[hybrid DFT (HSE06)] Sr₂VInAl₂S₈ (P4̄2m): theoretical energy band gap = 2.68 eV
[HSE06+D3(BJ)] C₉H₅N (P1̄), at 1 GPa: theoretical energy band gap = 3.85 eV
[hybrid DFT (HSE06)] Ag₂InBS₄ (I4̄): theoretical energy band gap = 2.21 eV
[DFT (r2SCAN)] NbZrW₂C₄ (P2/m): theoretical energy band gap = 0.00 eV
[HISS] α-bismuth ferrite, (112̄0)-plane biaxial strain: -1%: theoretical energy band gap = 4.19 eV
[hybrid DFT (HSE06)] BaAgCuSe₂ (Cmme): theoretical energy band gap = 1.90 eV
[B3LYP] cubic antiperovskite Ca3GeO (Pm-3m), at 4 GPa: theoretical energy band gap = 0.94 eV; vs lab value: Ca3GeO (Imma): optical gap = 0.8 eV (from a Tauc plot for a direct gap, at room temperature, by diffuse reflectance, on a pressed powder)
[DFT (LDA)] PtWS4 (R-3m): theoretical energy band gap = 0.00 eV
[hybrid DFT (HSE06)] In₂GaBNP₃ (P1), (010)-plane biaxial strain: +1%: theoretical energy band gap = 0.78 eV
[DFT (LDA)] Mg₂Pb₂P₃As (C2): theoretical energy band gap = 0.26 eV
[DFT (r2SCAN)] Sn2Si2CGe3 (Cmm2), +3% shear strain between [001] and [010]: theoretical energy band gap = 0.00 eV
[DFT-PBEsol] Fe3Co2Pt4Ni3 (P2/m): theoretical energy band gap = 0.00 eV
[optB88-vdW] In₂Al₂NAs₃ (Amm2), +2.25% shear, axes [100] and [001]: theoretical energy band gap = 0.00 eV
[DFT-PBEsol] Pd₇GeSi₆ (P4/mmm), fixed Co₇GeSi₆ cell: theoretical energy band gap = 0.00 eV
[DFT-PBEsol] Zr₅Ge (P6̄2m): theoretical energy band gap = 0.00 eV
[vdW-DF-C09] HgNiC₄N₄S₄ (I4̄) (remark: doubtful: the gap is so narrow that the bands may be crossed or inverted): theoretical energy band gap = 0.08 eV